Simulation summary

Ge1 Ni1 Ru1 Si1 Sr1 [Imm2, #44] (m/n superlattice, m = 1, n = 1) was studied in DFT-LDA, where its density of states within about 0.4 eV of the Fermi level equals 0.454 states/eV per atom.
Cu1 Mn1 Na1 Te2 [P3m1, #156] was studied in DFT (PBEsol), where its shear modulus (Hill average) equals 13.87 GPa, its Young's modulus (Hill average) equals 36.56 GPa, its elastic constant C11 equals 63.51 GPa, its elastic constant C12 equals 25.95 GPa, its elastic constant C13 equals 20.30 GPa and its elastic constant C33 equals 46.74 GPa.
Within rev-vdW-DF2, HfZrTi2Se2Te6 [Pm] (2 + 2 superlattice) is found to have a density of states within about 0.4 eV of the Fermi level of 0.447 states/eV per atom.
Experimentally, KCl (Fm-3m) has a volume of 30.94 Å³/atom (diffraction). rock-salt KCl [Fm-3m] was studied in SCAN+rVV10, where its volume equals 30.1 Å³/atom.
Within OFR2, Cd1 Hg1 Mg1 Se4 Zn1 [Pm, #6] (m/n superlattice, m = 2, n = 2) (remark: doubtful) is found to have a hole mass (harmonic mean over directions) of 0.250 m_e.
Within vdW-DF-cx, CuAl2-type AgIn<sub>2</sub> is found to have a density of states within about 0.4 eV of the Fermi level of 0.398 states/eV per atom.
Na1 Sb1 Se2 [R-3m, #166] was studied in BEEF-vdW, where its energy of formation equals -0.65 eV/atom.
Within PBEsol+SOC, Fe1 O6 Ru1 Sr2 [Fm-3m, #225] is found to have a net moment of 0.43 μB/atom.
Within PET-MAD-S 1.6 (machine-learned potential), F2 S1 Sc2 Se1 [P2<sub>1</sub>/m, #11] (m/n superlattice, m = 2, n = 2) is found to have a volume of 14.5 Å³/atom.
Within DFT (r2SCAN), Mn1 P4 Ru1 [P2/m, #10] is found to have a net moment of 0.17 μB/atom.
Nb4Co4InGa [Pmc21] (2 + 2 superlattice) was studied in DFT (r2SCAN), where its density of states within about 0.4 eV of the Fermi level equals 0.617 states/eV per atom.
In experiments on In1 Sb1 (F-43m), the volume is 33.85 Å³/atom (diffraction). Within DFT (r2SCAN), In1 Sb1 [P4/nmm, #129] (remark: doubtful: it relaxed to a cell whose proportions differ from the given one's by over 8%) is found to have a volume of 30.1 Å³/atom.
Sc3BiSe2 [Immm] was studied in DFT (r2SCAN), where its computed band gap equals 0.00 eV.
Within MGGAC, Co1 Ta1 Zr1 [Fmmm, #69] is found to have a density of states within about 0.4 eV of the Fermi level of 0.945 states/eV per atom.
Cu1 Fe1 Pd2 [P4/mmm, #123] was studied in DFT (PBEsol), where its density of states within about 0.4 eV of the Fermi level equals 0.721 states/eV per atom, its spin polarisation near the Fermi level equals -43.82 %, its largest spin moment on one atom equals 2.935 μB, its magnetocrystalline anisotropy (positive for an easy axis) equals 0.024 meV/atom, its magnetocrystalline anisotropy per volume (positive for an easy axis) equals 0.292 MJ/m³ and its orbital moment of the most magnetic element equals 0.069 μB.
Ag2 Pd3 Sb1 [Cmmm, #65] was studied in DFT (r2SCAN), where its volume equals 16.8 Å³/atom.
Ba2 Bi1 Cu1 Pt1 Sb1 [P3m1, #156] (m/n superlattice, m = 2, n = 2) was studied in DFT (r2SCAN) (remark: doubtful: differences from other cells or methods may come from unequal k-meshes, smearings or other settings), where its density of states within about 0.4 eV of the Fermi level equals 0.460 states/eV per atom.
Li1 Lu1 Pd1 Si1 [F-43m, #216] was studied in DFT-LDA (remark: doubtful: it includes the strain energy of another functional's geometry), where its energy of formation equals -0.76 eV/atom.
Cd1 K1 O2 Tl1 [I4mm, #107] was studied in DFT (PBEsol), where its volume equals 20.9 Å³/atom.
Within MACE-MPA-0 (machine-learned potential), MgIrRuCoC [Pmmm] (1 + 1 superlattice) is found to have a shear modulus (Hill average) of 101.5 GPa, a Young's modulus (Hill average) of 262.1 GPa, a highest zone-centre vibration of the computed cell of 514.2 cm⁻¹, a Poisson's ratio (Hill average) of 0.292, a longitudinal speed of sound in a polycrystal of 5.770 km/s and a transverse speed of sound in a polycrystal of 3.130 km/s.
Within DFT (PBEsol), Hf2 Mg1 [R-3m, #166] is found to have a bulk modulus of 81 GPa.
C2 Mo1 Ta1 [P-6m2, #187] (m/n superlattice, m = 2, n = 2) was studied in DFT (r2SCAN), where its volume equals 10.9 Å³/atom.
In experiments on BaWO4 (I41/a), a = 5.612, c = 12.706 Å (scheelite) and the density is 6.4 g/cm³ (tetragonal). Within hybrid DFT (HSE06), scheelite-type BaWO<sub>4</sub> is found to have a lattice constant a of 5.659 Å, a lattice constant c of 12.72 Å, a density of 6.281 g/cm³, a mean distance to the nearest neighbour of 1.945 Å and a mean distance from W to its 4 nearest neighbours of 1.783 Å.
FeRuPt [I4mm] was studied in DFT (PBEsol) (remark: not the ground state), where its volume equals 13.0 Å³/atom.